Computed values

compound	symmetry	system	theory	result	measured
O<sub>4</sub>UY	R-3m, #166	-	r²SCAN	G-modulus 75 GPa; Young modulus 199 GPa	-
Cu12Hg5InSn5BTe24	P1	-	HSEsol	computed E<sub>g</sub> 0.42 eV	-
O<sub>23</sub>V<sub>9</sub>	Pmmn, #59	-	r2SCAN+U	computed E<sub>g</sub> 0.94 eV	-
KPd<sub>2</sub>	P6<sub>3</sub>/mmc, #194	-	r²SCAN	computed E<sub>g</sub> 0.00 eV	-
1T-hafnium(IV) sulfide	-	-	r2SCAN+D4	calculated density 5.89 g/cm3; formation energy with respect to competing phases -90 meV per atom	density 6.03 g/cm³
F<sub>2</sub>SSr<sub>2</sub>	P-3m1, #164	-	DD-RSH-CAM	computed band gap energy E<sub>g</sub> from DD-RSH-CAM 6.20 eV	-
Pd<sub>4</sub>Pt<sub>8</sub>Th	I4/mmm, #139	-	r²SCAN	G-modulus 35 GPa; Young modulus 101 GPa	-
Cs<sub>6</sub>Ga<sub>4</sub>PtS<sub>10</sub> (001) surface	C2/m, #12	-	r²SCAN	IP 3.48 eV	-
Rb3Al11O18	C2/m	-	HSE	computed minimum direct band gap 4.90 eV	-
Be<sub>5</sub>CN<sub>2</sub>	I-4m2, #119	neutral vacant N site	r²SCAN	change in net magnetic moment per vacancy 1 μ_B	-
Al<sub>2</sub>Ru<sub>2</sub>Si (001) surface	I4/mmm, #139	-	r²SCAN	surface energy 1.74 J m⁻²	-
K2AgCu2SeS2	Cmcm	-	HSE	computed E<sub>g</sub> 0.00 eV	-
ClFO<sub>3</sub>	R3m, #160	-	r2SCAN+rVV10	formation energy -0.19 eV per atom	-
U2Zr6P9	P-31m	-	r²SCAN	largest site-resolved magnetic moment 1.94 μ_B; magnetization 0.14 T; abs(P(E<sub>F</sub>)) 43 %; energy gain of the FM state over the most stable alternative spin configuration 12 meV per magnetic atom	-
Ba<sub>2</sub>O<sub>5</sub>W	Pnma, #62	-	r²SCAN	atomic volume 15.3 A^3/atom	-
ZrMnGe	P-62m	-	r²SCAN	calculated density 7.05 g/cm3; formation energy with respect to competing phases -98 meV per atom; atomization energy per atom 4.98 eV per atom; DOS at the Fermi level 0.34 per eV per atom	-
Cu<sub>2</sub>S<sub>3</sub>Si	Cmc2<sub>1</sub>, #36	-	HSE	computed minimum direct band gap 2.65 eV	Cu2S3Si (Cc): band gap 2.56 eV (powder)
Ba<sub>3</sub>O<sub>9</sub>RuSn<sub>2</sub> (113) surface	P4/mmm, #123	-	r²SCAN	surface energy 1.19 J m⁻²	-
Cu<sub>5</sub>Pd<sub>4</sub>Zn	R3m, #160	-	r²SCAN	bulk modulus B 168 GPa	-
Rb2Nb40Sb11Te4I2	Imm2	-	r2SCAN+rVV10	calculated density 7.81 g/cm3; formation energy with respect to competing phases 69 meV per atom; atomization energy per atom 5.77 eV per atom; DOS at the Fermi level 0.39 per eV per atom	-
F<sub>2</sub>LuMg<sub>2</sub>O<sub>4</sub>Y	R3m, #160	-	HSE06+D3	magnetic moment per atom 0.00 μB per atom	-
Zr9Al8C6	P-3	-	r²SCAN	atomic volume 15.8 A^3/atom	-
C<sub>4</sub>Cs<sub>2</sub>N<sub>4</sub>Pt (001) surface	I4/mcm, #140	-	r²SCAN	IP 5.08 eV	-
In14Ga13As2P27	R3	-	r2SCANh	formation energy -0.39 eV per atom	-